Simulation summary

triclinic BiSe2 (bismuth diselenide) in P-1, #2, under 2 GPa pressure by PET-OMat-S+D3(BJ) (machine-learned potential) -> cell volume per atom 26 Å³ per atom
tetragonal NdPt2SiGe in I4mm, #107 by r2SCAN (remark: doubtful: the cell isn't fully relaxed) -> net magnetization 0.7 Bohr magnetons per atom
tetragonal RhPt5Ag4 in P4/mmm, #123 by SOGGA -> calculated energy band gap 0.0 eV
hexagonal LaPt in P63/mmc, #194 by WC -> density of states within about 0.2 eV of the Fermi energy 0.557 states/eV per atom, mean Fermi velocity ⟨v_F⟩ 5.979 10⁵ m/s, shear modulus (VRH average) 24.55 GPa, Young's modulus E in the Hill approximation 67.62 GPa, elastic modulus C11 125.3 GPa, elastic modulus C12 87.71 GPa
tetragonal YRh2P2 in P4/nmm, #129, under uniaxial strain of +2% in the [001] direction, other dimensions fixed by EV93 -> density of states within about 0.2 eV of the Fermi energy 0.502 states/eV per atom
tetragonal Pt4Ni3PdAu4Al4 in I4mm, #107 by PBEsol -> cell volume per atom 14 Å³ per atom
AlB2-type CrB2 in P6/mmm, +0.5% uniaxial strain along [0001] by LAK -> calculated energy band gap 0.0 eV [measured: unstrained CrB2 (P6/mmm): band gap 0 eV (a metal, no gap)]
orthorhombic CuC2N3 (copper(I) dicyanamide) in Pnma, #62 by AK13 -> calculated lowest direct bandgap 3.156 eV
Mn5AlSi4 in P4/mmm by PET-OMat-S (machine-learned potential) (remark: doubtful: it relaxed to a cell whose proportions differ from the given one's by over 8%) -> bulk modulus K 170 GPa
monoclinic Y2FeC2 in C2/m, #12, AFM stacking of FM (100) layers by LDA -> density of states within about 0.2 eV of the Fermi energy 0.782 states/eV per atom, largest on-site spin moment 0.392 Bohr magnetons
tetragonal CaZn2O3 in I-4m2, #119 by r2SCAN -> enthalpy of formation -2.1 eV atom⁻¹
HfRuRhIn in P4/nmm by r2SCAN-L -> calculated energy band gap 0.0 eV
L12 TiAl3 in Pm-3m by r2SCAN+SOC -> density of states within about 0.2 eV of the Fermi energy 0.557 states/eV per atom
monoclinic Sn3TiSSe7 in Cm, #8 by rev-vdW-DF2 -> cell volume per atom 26 Å³ per atom
Al3CoNi in P3m1, on the lattice of Al3NiPt by rSCAN -> calculated energy band gap 0.0 eV
rhombohedral Rb2KCu3P2 in R-3m, #166 by r2SCAN+D3(BJ) -> electron effective mass 0.49 m_e
Se2Br in C2/m, on the lattice of Se2Cl by evGW0@r2SCAN -> calculated energy band gap 1.2 eV
cubic MgNi2Ga in Fm-3m, #225 by PBEsol -> density of states within about 0.4 eV of the Fermi energy 0.571 states/eV per atom
rhombohedral MoPt3 in R-3m, #166 by PBEsol -> calculated energy band gap 0.0 eV
tetragonal H4Pb2CuO4I2 in P4mm, #99 by r2SCAN -> largest on-site spin moment 0.655 Bohr magnetons, median optical transition energy 6.209 eV
orthorhombic PbTa5Ge6 in Cmmm, #65 by PET-OMat-S (machine-learned potential) -> softest optical mode frequency at q = 0 (negative if unstable) 27.72 cm-1
monoclinic GeSbS in C2/m, #12 by HSE06 -> calculated energy band gap 0.0 eV
trigonal CsK5P2 in P3m1, #156 by HSE06 -> electron effective mass 0.19 m_e
triclinic C18H14O2S2 in P-1, #2, under 1 GPa pressure by OFR2 -> calculated energy band gap 0.8 eV